Calculated properties

With HSE, we obtain for tetragonal Pr2Zr2O5S2 (I4/mmm) (2.5 GPa) a calculated band gap of 2.94 eV.
With r²SCAN, we obtain for rhombohedral NaSc2SbO6 (R3) (at the lattice parameters of NaSc2BiO6) a calculated band gap of 4.01 eV.
Calculations on tetragonal MoWO6 (P4mm) (-2.4% [110] uniaxial strain) with GW (G₀W₀@PBE) yield a calculated band gap of 0.95 eV.
With optB88-vdW, we obtain for cubic Sr (Im-3m) ((111) plane strained biaxially by -0.75%) a calculated band gap of 0.00 eV. Experiment gives unstrained Sr (Fm-3m) a band gap of 0 eV (a metal, no gap).
Calculations on rhombohedral ZnAl2Se4 (R-3m) with DD-RSH-CAM yield a calculated band gap of 2.30 eV. As measured, ZnAl2Se4 (I-4) has a band gap of 3.52 eV (13 K, optical energy gap).
Calculations on tetragonal AgHg2GaTe4 (I-42m) ((001) plane strained biaxially by -0.75%) with HSE yield a calculated band gap of 0.57 eV.
Calculations on orthorhombic Mo2InGaO8 (Imm2) (applied [001]–[010] shear of +4.5%) with PBEsol+DMFT yield a calculated band gap of 0.00 eV.
Calculations on tetragonal MnPd2PtNi4 (P4/mmm) with OFR2 yield a calculated band gap of 0.00 eV.
Calculations on triclinic CuAg3Hg2Si2S8 (P1) (1 GPa) with M06-HF yield a calculated band gap of 7.03 eV.
Calculations on tetragonal BeHg4Se5 (I-4) ((100)-plane biaxial strain: +1.6%, cell clamped out of plane) with r²SCAN (remark: doubtful) yield a calculated band gap of 0.00 eV.
With HSE, we obtain for orthorhombic BaSrPb2Zn2N4 (Amm2) a calculated band gap of 0.96 eV.
Calculations on orthorhombic Ba2Ti2O5 (Pmmm) with vdW-DF-C09 yield a calculated band gap of 0.00 eV.